PBEsol run on α-quartz GeO2 (space group P3121), Ga substituting for Ge, 11.1% Ga (remark: doubtful: this method may have relaxed the cell to another structure than the given one) finished: largest spin moment on one atom = 0.184 μB
LDA run on RhCu (space group P-6m2), (11-20) surface, 4.0 Å film (remark: doubtful) finished: largest spin moment on one atom = 0.000 μB
PBE run on ordered MnPSe2.5S0.5, free-standing 2D crystal (remark: not the ground state) finished: largest spin moment on one atom = 3.917 μB
AM05 run on lithium chromate(V) (space group Pmn21) finished: largest spin moment on one atom = 0.852 μB
rev-vdW-DF2 run on chromium thiobromide (space group Pmmn) finished: largest spin moment on one atom = 2.885 μB [experiment: ordered moment = 3.09 μB (orthorhombic FeOCl-type, for Cr, 1.8 K, neutron powder diffraction)]
PBE run on Na3Cl2I (space group P-3m1), neutral H interstitial, under +2.4% of biaxial strain in the (0001) plane (on the ordered crystal's own axes), 24-atom cell (remark: doubtful) finished: largest spin moment on one atom = 0.496 μB
PBEsol run on ordered Na0.5Li0.5Ta0.5Nb0.5O3 (space group R3), neutral Nb on the Na site (Nb_Na), 40 atoms per supercell (remark: doubtful) finished: largest spin moment on one atom = 0.612 μB
r2SCAN+D3(BJ) run on VF4 (space group P21/c), sheet, 1 layer finished: largest spin moment on one atom = 1.010 μB
PBEsol run on ordered MgSn0.5Si0.5N2 (space group C2), neutral Mg on the Si site (Mg_Si), 32 atoms per supercell finished: largest spin moment on one atom = 0.284 μB
MS2 run on Mg2CoO4 (space group Fd-3m) finished: largest spin moment on one atom = 3.159 μB
HSE06 run on WRuO4, (100)-oriented film, ~10 Å slab cut parallel to {110} of the tetragonal parent structure, with Se occupying the outermost O sites finished: largest spin moment on one atom = 0.790 μB
PBE run on SbNiO3 (space group R3) finished: largest spin moment on one atom = 1.442 μB